DFT results

NSe (P21/c); rev-vdW-DF2; conduction-band effective mass 0.61 m_0
tetragonal niobium arsenide (I4₁md, #109); HSEsol; calculated band gap 0.00 eV; vs experiment: band gap = 0 eV (metallic, no gap)
orthorhombic Bi₂PdBa (Cmcm, #63); HSE06; calculated band gap 0.00 eV
tetragonal AlTaNi₂ (P4/mmm, #123); PET-OMat-S (machine-learned potential); G_Hill 75.82 GPa; VRH-averaged elastic modulus E 199.5 GPa; single-crystal elastic constant C11 247.0 GPa; single-crystal elastic constant C12 154.3 GPa; single-crystal elastic constant C13 144.7 GPa; single-crystal elastic constant C33 240.8 GPa
SnGe3Se3Te (Pm), +2.4% biaxial strain in the (001) plane; r2SCAN+rVV10; conduction-band effective mass 0.27 m_0
tetragonal Ni₄PdIrGe₄Si₂ (I4mm, #107), (100) in-plane biaxial strain of +1.6%; HSE06; mean atomic volume 13.9 Å3/atom
triclinic Ag₃Te₆BrCl₂ (P1, #1), at 3 GPa; LDA (remark: doubtful: the average over energy may be far from the value at the Fermi level itself, and can even change the other way); density of states within about 0.4 eV of the Fermi energy 0.241 states/eV per atom
orthorhombic Ti₂ZrN (Cmmm, #65); PBEsol; speed of sound (shear waves, polycrystal) 4.014 km s⁻¹; Debye characteristic temperature from elastic data 541.1 K
triclinic MnGe₂O₅ (P1̄, #2); TASK (remark: not the ground state); maximum spin magnetic moment on a single atom 4.648 Bohr magnetons
V5C3P2 (R-3m); PET-OMAD-S (machine-learned potential); B_0 232 GPa
FeCo4Pt (P6/mmm); PBEsol (remark: without LO-TO splitting); highest-frequency Γ mode without LO–TO splitting 304 cm-1
monoclinic In₄Rh₂YLa (C2/m, #12), at 4.5 GPa; PBEsol; density of states within about 0.4 eV of the Fermi energy 0.498 states/eV per atom
rhombohedral CaSrSSe (R3m, #160); LDA; G_Hill 37.49 GPa; VRH-averaged elastic modulus E 92.56 GPa; single-crystal elastic constant C11 104.6 GPa; single-crystal elastic constant C12 30.23 GPa; single-crystal elastic constant C13 39.32 GPa
monoclinic VCu₂Te₃ (P2₁/m, #11); rev-vdW-DF2; V-site bond length averaged over the 10 nearest neighbours 2.815 Å
LiCN (Pmmn); LDA; calculated band gap 3.41 eV
monoclinic Ga₆N₃As₂Sb (Cm, #8); PET-MAD-S 1.6 (machine-learned potential); lowest zone-center optical phonon frequency (negative if imaginary) 59.29 cm-1